Computed values

Al2 Mg3 S6 (space group #146) by DFT-PBEsol → bulk modulus 40 GPa
C₈H₄As₂ (space group #14) by r2SCAN+D4 (remark: doubtful) → CBM effective mass 1.64 m0
Cd1 Mo1 Zr2 (space group #123) by MS-B86bl → formation enthalpy -0.14 eV per atom
IrPtNi3Al5 (space group P4mm), -1.2% biaxial strain in the (001) plane by TASK → calculated band gap 0.00 eV
Pt1 S3 Se3 Sn2 (space group #156) by MACE-MPA-0+D3(BJ) (machine-learned potential) → lowest optical-branch frequency at the BZ center (negative for an imaginary mode) 21.01 cm^-1
Cs3 F6 In1 (space group #139), lattice parameters set to Cs₃TlF₆ values by DFT-r2SCAN → median optical excitation energy 13.96 eV
Co2 Cr1 (space group #63) by DFT-PBEsol → bulk modulus 294 GPa
Ti3In2 (space group R-3m) by PET-OMat-S (machine-learned potential) (remark: without LO-TO splitting) → top zone-centre optical mode 230 cm^-1
MoS2 (space group P-6m2) by PET-OMAD-S+D3(BJ) (machine-learned potential) → average volume per atom 16.8 Å³/atom; vs experimental value: MoS2 (R3m): volume = 17.61 Å³/atom (diffraction)
Co2 Li1 Si1 (space group #225), lattice parameters set to Co₂FeSi values by PBEsol+SOC → magnetic moment per atom 0.00 μB per atom
Al5 Ga1 P5 Sb1 (space group #156) by MS1 → calculated minimum direct energy gap 0.568 eV
Ni1 O2 Rb3 (space group #136), NSP calculation by DFT-r2SCAN → a 6.287 Å, unit-cell edge length c 7.288 Å, mass per unit volume 4.001 g/cm^3, avg. NN distance rNN 2.296 Å
Co8 In3 Mn4 Zn1 (space group #221), biaxial ε∥ = -1%, (110) plane by PBEsol+DMFT → largest persistent d-electron local moment in the paramagnet 3.510 μB, largest instantaneous d-shell magnetic moment 3.666 μB
Ag2PdO2 (space group Immm), -2% biaxial strain in the (010) plane by DFT-r2SCAN → ΔE vs. the undeformed cell 5.763 meV atom⁻¹, average in-plane stress (σxx + σyy)/2 (tensile > 0) -3.368 GPa
SiGe (space group P-6m2), -0.75% biaxial strain in the (10-10) plane by GLLB-SC → CBM effective mass 0.32 m0
Rh7 Sn3 (space group #12) by DFT-PBEsol → average DOS within approximately ±0.2 eV of the Fermi level 0.659 states/eV per atom